compound & symmetry & case & functional & remark & result & experimental value \\
\hline
MgSnO3 & P21/m & +3% biaxial strain in the (001) plane & rVV10 & - & E(ε) − E(0) 9.640 meV/atom; average in-plane normal stress (+ tensile, − compressive) 3.543 GPa & - \\
Ta$_2$TiZrSi$_2$ & P4mm & - & PET-MAD-S 1.6 (machine-learned potential) & doubtful: the cell is unstable against strain in DFT & C$_{11}$ 162.3 GPa; C$_{12}$ 190.1 GPa; C$_{13}$ 70.69 GPa; C$_{33}$ 328.8 GPa; C$_{44}$ 70.35 GPa & - \\
Ag$_2$Ni$_3$Ba & P6/mmm & - & PBEsol & without LO-TO splitting & highest phonon wavenumber at q = 0 (without LO–TO splitting) 247 cm^-1 & - \\
Si4GeSn3 & R3m & -1% biaxial strain in the (0001) plane & r2SCAN & without LO-TO splitting & highest phonon wavenumber at q = 0 (without LO–TO splitting) 448 cm^-1 & - \\
Ag$_3$Rb$_2$KSb$_2$ & R$\bar{3}$m & - & r2SCAN+D3(BJ) & - & volume 32.2 Å³/atom & - \\
YMoN3 & Ama2 & +1.5% biaxial strain in the (010) plane & r2SCAN & without LO-TO splitting & highest phonon wavenumber at q = 0 (without LO–TO splitting) 922 cm^-1 & - \\
BiTaK$_2$O$_6$ & Fm$\bar{3}$m & - & r2SCAN & - & effective mass of electrons 0.27 m0 & - \\
ZrMnCoGe & F-43m & - & r2SCAN & - & effective mass of electrons 1.53 m0 & - \\
Ca2CdSe3 & Immm & - & vdW-DF3-opt2 & doubtful: the gap is so narrow that the bands may be inverted & hole effective mass (harmonic mean over directions) 0.386 m0 & - \\
GaInB$_2$Sb$_4$ & Amm2 & - & PET-MAD-S 1.6 (machine-learned potential) & - & volume 24.4 Å³/atom & - \\
zinc-blende BeSe & F-43m & - & DSH & - & calculated energy gap 4.07 eV & band gap = 4.3 eV (adamantine, 300 K) \\
SiO$_2$ & Ibam & at p = 6 GPa & HSE06+D3(BJ) & - & calculated lowest direct bandgap 7.576 eV & SiO2 (P42/mnm) at ambient pressure: optical gap = 8.75 eV (single crystal, 290 K, optical absorption threshold) \\
BeAg2SiS4 & I-42m & - & r2SCAN & - & volume 19.1 Å³/atom & - \\
AuCaSrSb & F$\bar{4}$3m & - & LDA & - & volume 26.1 Å³/atom & - \\
Li$_6$SbAs & P4/mmm & 1/1 SL & PBEsol & - & formation enthalpy -0.67 eV per atom & - \\
RbKCdO2 & I4mm & - & MACE-MPA-0 (machine-learned potential) & without LO-TO splitting & highest phonon wavenumber at q = 0 (without LO–TO splitting) 610 cm^-1 & - \\
AgAuCaBa & Amm2 & - & PBEsol & without LO-TO splitting & highest phonon wavenumber at q = 0 (without LO–TO splitting) 151 cm^-1 & - \\
AuAg$_3$Nb & Cm & - & PBEsol & - & longitudinal acoustic velocity (polycrystalline average) 4.105 km/s; polycrystalline shear wave velocity 1.788 km/s; Debye temperature (elastic) 234.9 K & - \\
Ir6SiGe & I-42m & +0.75% uniaxial strain along [001] & r2SCAN & - & lowest zone-center optical phonon frequency (negative if imaginary) 59.20 cm^-1 & - \\
MoC & P2$_1$/m & - & optB86b-vdW & - & density of states within about 0.4 eV of the Fermi energy 0.480 states/eV per atom & - \\
GaV$_2$C & R3m & - & HSE06 & without LO-TO splitting & highest phonon wavenumber at q = 0 (without LO–TO splitting) 708 cm^-1 & - \\
NbTiCN & R$\bar{3}$m & - & PBEsol & - & lowest zone-center optical phonon frequency (negative if imaginary) 138.3 cm^-1; ρ$_{ph}$(300 K) in the ab plane 20.20 micro-ohm cm; c-axis electron-phonon resistivity at 300 K 39.02 micro-ohm cm; electron-phonon mass enhancement parameter λ 0.656; electron MFP at 300 K 4.582 nm & - \\
PtTa$_4$ & R$\bar{3}$m & - & MS1 & - & volume 17.0 Å³/atom & - \\
roquesite (InCuS$_2$) & - & - & PBEsol & - & C$_{44}$ 38.68 GPa; VRH Poisson's ratio 0.343; longitudinal acoustic velocity (polycrystalline average) 4.789 km/s; polycrystalline shear wave velocity 2.341 km/s; Debye temperature (elastic) 284.7 K & Debye temperature = 273 K (calorimetric, low-temperature heat capacity) \\